Q: What does r2SCAN meta-GGA give for ZrPtGa (P-62c)?
A: The net moment is 0.00 μB per atom.

Task: estimate the G₀W₀@r²SCAN (with r²SCAN's spin-orbit coupling added) result for SrBiTiO3F3 (Pc).
Answer: theoretical least direct gap by G0W0 with spin-orbit coupling 5.11 eV and theoretical excess of the least direct gap over the band gap by G0W0 with spin-orbit coupling 0.13 eV

Task: estimate the HSE06 hybrid DFT result for hafnium zirconate (P21/c).
Answer: theoretical least direct gap 5.39 eV

Q: What does r2SCAN meta-GGA give for PtGe3O8 (C2/c)?
A: The density is 7.84 g/cm³, the energy above competing phases is 41 meV/atom and the cohesive energy is 4.82 eV/atom.

Q: What does r2SCAN meta-GGA give for Cs2NdScTe4 (Pmma)?
A: The volume is 39.2 Å³ per atom.

Task: estimate the r2SCAN meta-GGA result for Zr6Pd2Ag (I4/mmm).
Answer: density 7.83 g/cm³, cohesive energy 5.39 eV/atom and states at Fermi level 0.533 per eV per atom

Q: What does r2SCAN meta-GGA give for RhSnCl5 (P212121)?
A: The shear modulus is 4 GPa and the Young's modulus is 9 GPa.

Task: estimate the r2SCAN meta-GGA result for RuIrP2 (P21/m).
Answer: volume 14.0 Å³ per atom

Task: estimate the the study of doping limits (r²SCAN, against HSE06's band edges) result for Be2SeS (P3m1).
Answer: p-type doping limit above the valence-band top -0.99 eV and n-type doping limit below the conduction-band bottom 1.13 eV

Q: What does r2SCAN meta-GGA give for a neutral vacant Li site in LiBa2Ag16 (R3m) (lithium-rich environment)?
A: The defect formation energy is 0.95 eV.

Q: What does r2SCAN meta-GGA give for Si5O4Se6 (P42/m)?
A: The net moment is 0.00 μB per atom.

Q: What does r²SCAN+rVV10 give for AlGe2VO8 (Cmmm)?
A: The net moment is 0.00 μB per atom.

Task: estimate the r2SCAN meta-GGA result for Hf2Pt2Cu2InAl (113) (P-4m2).
Answer: work function 4.34 eV

Task: estimate the GGA-PBEsol result for TaMo13As (P4/nmm).
Answer: volume 15.5 Å³ per atom

Q: What does HSE06 hybrid DFT give for AgMg3GaTe5 (P21)?
A: The theoretical band gap is 2.02 eV.

Task: estimate the r²SCAN+U result for the (103) surface of Magnéli phase Ti6O11 (P-1).
Answer: adsorption energy of H2O on a metal or metalloid ion -1.65 eV, adsorption energy of NH3 on a metal or metalloid ion -1.67 eV and adsorption energy of H2O on a metal or metalloid ion less that of NH3 0.02 eV

Task: estimate the r2SCAN meta-GGA result for LiGaSiO4 (Imma).
Answer: volume 9.1 Å³ per atom
Experimentally, LiGaSiO4 (R3) has a volume of 11.64 Å³/atom (diffraction).

Task: estimate the r2SCAN meta-GGA result for Ru8Al4Ge3Si3 (P4mm).
Answer: bulk modulus 208 GPa

Task: estimate the G₀W₀@r²SCAN result for Sr4Sm4Ga3AlO16 (P-1) (start: r²SCAN, carriers: both) (remark: without spin-orbit coupling).
Answer: hole mass by G0W0, in the heaviest direction 17.08 mₑ, assured density-of-states mass of the holes by G0W0 3.21 mₑ, complexity factor of the holes by G0W0 3.1 and assured complexity factor of the holes by G0W0 2.9

Task: estimate the r²SCAN+rVV10 result for Li3Ir (P-6m2).
Answer: theoretical band gap 0.00 eV

Task: estimate the HSE06 hybrid DFT result for aluminum(III) oxide (Pm).
Answer: theoretical least direct gap 4.72 eV
When Al2O3 (corundum (alpha), R-3c) is measured, the optical gap is 8.8 eV (300 K, optical spectroscopy).

Q: What does r²SCAN+rVV10 give for CsCu2TaTe2S2 (Ama2)?
A: The volume is 28.1 Å³ per atom.

Task: estimate the HSE06 hybrid DFT result for CuTiTeO6 (C2).
Answer: theoretical least direct gap 3.70 eV

Q: What does HSE06 hybrid DFT give for ZnIn2SnP4 (I-42m)?
A: The theoretical band gap is 1.52 eV.

Q: What does DFT-LDA give for LiCu2P (P-3m1)?
A: The density is 5.60 g/cm³, the energy above competing phases is 43 meV/atom and the states at Fermi level is 0.11 per eV per atom.

Task: estimate the r²SCAN+rVV10 result for Cs2Te2 (Cmce).
Answer: bulk modulus 13 GPa

Task: estimate the r2SCAN meta-GGA result for Sr3Al2O3(BO3)2 (P-3m1).
Answer: volume 11.0 Å³ per atom

Q: What does r²SCAN+rVV10 give for Pb4SeS3 (Pm-3m)?
A: The energy of formation is -0.66 eV per atom.

Q: What does r2SCAN meta-GGA give for HfTi14Sn4TcO40 (P-1)?
A: The bulk modulus is 198 GPa.

Task: estimate the HSE06 hybrid DFT result for LuBiS3 (P213).
Answer: theoretical band gap 2.74 eV

Task: estimate the r2SCAN meta-GGA result for LiAgAu2Ti2O6 (C2/m).
Answer: shear modulus 44 GPa and Young's modulus 117 GPa

Q: What does r²SCAN+rVV10 give for Zr5TlB8Bi (P3m1)?
A: The energy of formation is -0.87 eV per atom.